Cs2NaBiCl6 (space group Fm-3m, no. 225)
functional: HSE06 hybrid DFT
cell volume per atom: 33.1 Å³ per atom
experiment: volume 31.87 Å³/atom (298 K, diffraction)

Cs3As (space group P63cm, no. 185), after r2SCAN+rVV10 structural relaxation
functional: G0W0 from r2SCAN, plus r2SCAN's shift by spin-orbit coupling
computed bandgap: 0.80 eV

A15 Mo3Ga
functional: PBE+D3
enthalpy of formation: -0.19 eV per atom
experiment: formation enthalpy -66.4 kJ/mol (powder, high-temperature direct synthesis calorimetry)

CaMgSi (space group Pnma, no. 62)
functional: DFT (PBEsol)
enthalpy of formation: -0.47 eV per atom

rocksalt LaN (space group Fm-3m, no. 225)
functional: DFT (PBE)
enthalpy of formation: -1.28 eV per atom
experiment: formation enthalpy -72 kcal/mol, or -1.56 eV/atom (NaCl type)

monoclinic Nd2Ti2O7 (space group P21, no. 4)
functional: HSE06 hybrid DFT
enthalpy of formation: -3.44 eV per atom

lacunar spinel GaNb4S8
functional: r2SCAN+rVV10
enthalpy of formation: -1.21 eV per atom

spinel CdFe2O4 (space group Fd-3m), on the r2SCAN+U structure
functional: r2SCAN0
computed minimum direct band gap: 4.82 eV
experiment: CdFe2O4 (alloy, Fd-3m): smallest direct gap 2.1 eV (film, 130 nm, optical absorption)

barite-type PbSO4
functional: MS2
cell volume per atom: 13.2 Å³ per atom

melilite-type Ca2ZnSi2O7
functional: BLYP
remark: of the electrons alone, at long wavelengths
refraction index: 1.72
double refraction: 0.00966
experiment: refractive index 1.669 (at 589 nm, in the basal plane)

α-CuN3
functional: r2SCANh
enthalpy of formation: 0.61 eV per atom
experiment: formation enthalpy 281 kJ/mol, or 0.728 eV/atom

hauerite (MnS2) (space group Pa-3)
functional: B3LYP
computed minimum direct band gap: 2.86 eV